Ti4PbSiC2 (P-6m2) by HSE12s (remark: without LO-TO splitting) => highest zone-center phonon frequency 640 cm⁻¹
n = 2 Ruddlesden–Popper Sr3Ti2O7, under biaxial strain of +1.5% in the (100) plane, other dimensions fixed by rSCAN => calculated smallest direct gap 2.633 eV
PuTl3 (Pm-3m), +3% biaxial strain in the (111) plane by DFT-LDA => volume 26 Å³ per atom
Y2AgCd (P4/mmm, No. 123), under biaxial strain of +3.6% in the (001) plane, other dimensions fixed by HSE => calculated band gap 0.0 eV
Zr4Ru2NiGa (R-3m, No. 166) by SevenNet-0 (machine-learned potential) => volume 18 Å³ per atom
Ta2TiNb3C6 (P3m1) by PET-MAD-S 1.6 (machine-learned potential) => volume 14 Å³ per atom
In4Sb (P-3m1), on the lattice of In4Bi by TM => density of states within about 0.2 eV of the Fermi level 0.451 states/eV per atom
TiNi4Al3 (I4/mmm, No. 139), in the TiNi4In3 lattice by AM05 => density of states within about 0.2 eV of the Fermi level 0.514 states/eV per atom
Mn3Pt (Pm-3n, No. 223) by r²SCAN (remark: not the ground state) => volume 15 Å³ per atom [measured: Mn3Pt (Pm-3m): volume 14.08 Å³/atom (diffraction)]
Ir3Pd5 (P4/mmm, No. 123) by vdW-DF-C09 => calculated band gap 0.0 eV
RhCo2Cu2Al (Imm2, No. 44) by vdW-DF => density of states within about 0.2 eV of the Fermi level 0.945 states/eV per atom, spin polarisation near the Fermi level -44.32 %, largest spin moment on one atom 1.455 μB
C2H4Sb4 (P21/c, No. 14), -1% equibiaxial strain in (010) by HSE06+D3(BJ) => calculated band gap 0.0 eV
monoclinic aluminium niobate, sheared by +3% between the [100] and [010] axes by r²SCAN (remark: doubtful) => mean electron effective mass 1.36 electron masses
Zr8Cr (I4/mmm) by HSE => calculated band gap 0.0 eV
Ge2S3Te, freestanding sheet, isotropic in-plane strain of -0.8% by WC (remark: doubtful) => work function 5.3 eV
WTiS2Se2 (P3m1, No. 156) by r2SCAN+rVV10 => calculated band gap 0.0 eV